Formula; Symmetry; Case; Functional; Remark; Result; experiment
monoclinic ZrPdGe2Si2; C2, no. 5; -; DFT (PBE); -; D(E) averaged from about 0.2 eV below to about 0.2 eV above EF 0.502 states/eV per atom; -
orthorhombic NbMo2Si6; C222, no. 21; -; BLYP; doubtful: it includes the strain energy of another functional's geometry; formation energy -0.11 eV per atom; -
Na3MnCPO7; P21/m; -1% uniaxial strain along [001]; MACE-MPA-0 (machine-learned potential); -; mean atomic volume 12.5 Å³ per atom; unstrained Na3MnCPO7 (P21/m): volume = 12.01 Å³/atom (300 K, diffraction)
ilmenite-type MnGeO3; R-3; at 15 GPa; DFT (r2SCAN); -; "lattice parameter along the a axis 4.926 angstrom; unit-cell parameter c 13.90 angstrom; density ρ 5.986 g cm⁻³; mean nearest-neighbour distance 1.881 angstrom; shortest Mn–neighbor distance in the first coordination shell 2.035 angstrom; maximum first-shell Mn–neighbour separation r_max 2.243 angstrom"; "MnGeO3 (R-3) at ambient pressure: a = 5.015, c = 14.324 Å (X-ray diffraction); MnGeO3 (orthopyroxene, Pbca) at ambient pressure: density = 4.777 g/cm³ (calculated from lattice constants, X-ray diffraction)"